CsTlZn₂Sb₂ (cesium thallium zinc antimonide) (P3̄m1), neutral antisite Zn on the Sb sublattice (ZnSb), supercell size: 24 atoms
functional: HSE06
remark: doubtful: the moment doesn't fit the electron count, so bands are partly filled on this k-mesh
computed gap between filled and empty levels: 0.000 eV
net spin moment of the cell: 1.497 μB
largest spin moment on one atom: 0.124 μB

intermetallic CoPt₃Ni₄ (P4/mmm), substitutional Mn impurity at the Pt site (MnPt) (site 2 of 2), 16.7% Mn doping
functional: PBEsol
density of states within about 0.4 eV of the Fermi level: 1.293 states/eV per atom
spin polarisation near the Fermi level: -37.80 %
net spin moment of the cell: 13.67 μB
largest spin moment on one atom: 3.438 μB

intermetallic Ti₂FeIn, slab cut parallel to the (110) plane, thickness ≈ 8 Å, indices referred to the ordered cell, Ga substituted for the outermost In
functional: PBEsol
mean distance to the nearest neighbour: 2.504 Å
height between the outermost atoms: 6.083 Å
distance from a replaced site to the nearest atom of the rest of the film: 2.811 Å

strontium metatantalate (C2/m)
functional: PBEsol
shear modulus (Hill average): 50.01 GPa
Young's modulus (Hill average): 128.5 GPa
Poisson's ratio (Hill average): 0.285
longitudinal speed of sound in a polycrystal: 4.917 km/s
transverse speed of sound in a polycrystal: 2.697 km/s
elastic Debye temperature: 365.9 K

hexagonal lithium peroxide, substitutional Br impurity at the Li site (BrLi) (site 2 of 2), 1 in every 16 substituted
functional: DD-RSH-CAM
computed widest gap near the Fermi level: 5.686 eV
computed gap between filled and empty levels: 5.686 eV
experimental value: undoped LiO (P63/mmc): optical gap 3.0 eV (powder, 295 K, UV/Vis diffuse reflectance)

Cs₂SbOF₅ (I4mm), neutral missing Cs atom (VCs), supercell size: 36 atoms
functional: r²SCAN
net spin moment of the cell: 1 μB
largest spin moment on one atom: 0.280 μB

Sc₂TeSeCl₂ (C2/c)
functional: PET-MAD-S 1.6+D3(BJ) (machine-learned potential)
volume: 27 Å³/atom

intermetallic WPt₅ (R32), neutral missing W atom (VW), supercell size: 24 atoms
functional: r²SCAN
density of states within about 0.4 eV of the Fermi level: 0.862 states/eV per atom

Pb₃SSeTe (100) surface (C2/m), 13.0 Å thick film
functional: r2SCAN+rVV10
computed smallest direct gap: 0.943 eV

Cs2Cd2AsBi (P4mm), neutral Cs interstitial, 24-atom cell, from the pure elements
functional: r2SCAN+SOC
remark: doubtful: it includes the strain energy of another functional's geometry
formation energy: 1.9 eV

intermetallic Cr₈Rh (I4/mmm)
functional: LDA
remark: doubtful: it includes the strain energy of another functional's geometry
formation energy: 0.1 eV/atom

Ti2Sn3S4Se6 (Cm)
functional: rVV10
remark: doubtful: the gap is so narrow that the bands may be inverted
mean electron effective mass: 0.84 m_e

intermetallic Ba₂SrAg (010) surface (Pnma), 16.6 Å thick film
functional: MS-PBEl
work function: 2.2 eV

LaCuIrGe₂ (lanthanum copper iridium germanide) (I4̄m2)
functional: PBEsol
formation energy: -0.6 eV/atom

HfZrSnS₂Te₃Se (Cm)
functional: rVV10
bulk modulus: 25 GPa

D019 WCo₃ (P6₃/mmc)
functional: PBEsol
remark: doubtful: the cells may be in different spin or electronic states, so their differences needn't come from the stated change
density of states within about 0.4 eV of the Fermi level: 0.826 states/eV per atom

CsLiI2 (P4/nmm), (100) surface, 11.0 Å film
functional: HSE06
mean distance to the nearest neighbour: 3.000 Å
distance between the film's outermost nuclei: 9.060 Å
shortest distance between two atoms: 2.658 Å

stannite Cu2HgGeS4 (I-42m), Te substituting for Ge, 1 in 4
functional: r²SCAN
lattice constant a: 5.515 Å
lattice constant c: 10.78 Å
mean distance from the doped site to its 4 nearest neighbours: 2.588 Å
change in volume per atom: 2.984 %

ordered Rb₀.₄Na₀.₆Br (010) surface (C2/m), 8.9 Å thick film
functional: PET-OMat-S (machine-learned potential)
surface energy: 0.2 J/m2

BaMg₂P₂O₈ (101̄1) surface (P3̄), 12.0 Å thick film
functional: HISS
ionization energy: 8.2 eV

Nb₄Pd₄Si₃Ge (Pm)
functional: PET-OMat-S (machine-learned potential)
formation energy: -0.7 eV/atom

TaNb2N3 (Imm2), V substituting for Nb (site 2 of 2), 1 in 8
functional: r²SCAN
lattice constant a: 2.933 Å
lattice constant b: 17.16 Å
lattice constant c: 5.081 Å
mean distance from the doped site to its 6 nearest neighbours: 2.190 Å
change in volume per atom: -1.591 %

AgAu₃Hg₄S₄ (silver gold mercury sulfide) (P1̄)
functional: r²SCAN
formation energy: -0.2 eV/atom

Hf₃Ti₇Ga₃Sb₃ (hafnium titanium gallium antimonide) (P6̄2m)
functional: optB86b-vdW
density of states within about 0.4 eV of the Fermi level: 0.785 states/eV per atom

Hf2Sn3Se10 (C2/m), sheet, 1 layer
functional: r2SCAN+D3(BJ)
cleavage energy: 0.3 J/m2

YScN2 (P-3m1)
functional: LDA
remark: doubtful: the k-points may have missed a band edge, or a crossing of bands
computed gap between filled and empty levels: 0.034 eV

Ag₂TlAsS₄ (001) surface (I222), 12.1 Å thick film
functional: PBEsol
electron affinity: 4.4 eV

intermetallic Co₄Ni₅ (001) surface (I4/mmm), 5.2 Å thick film
functional: r2SCAN+rVV10
work function: 4.7 eV

intermetallic ScZrZn₂ (110) surface (Fm3̄m), 11.6 Å thick film
functional: r2SCAN+SOC
computed band gap: 0.0 eV

intermetallic W₇Ag (100) surface (Cmmm), 6.3 Å thick film
functional: PET-MAD-S 1.6 (machine-learned potential)
surface energy: 3.5 J/m2

CuAuInAlTe4 (C2)
functional: HSE06
volume: 30 Å³/atom

ordered Ge₀.₇₅Si₀.₂₅ (Pmm2)
functional: HSE06
computed widest gap near the Fermi level: 0.601 eV
computed gap between filled and empty levels: 0.601 eV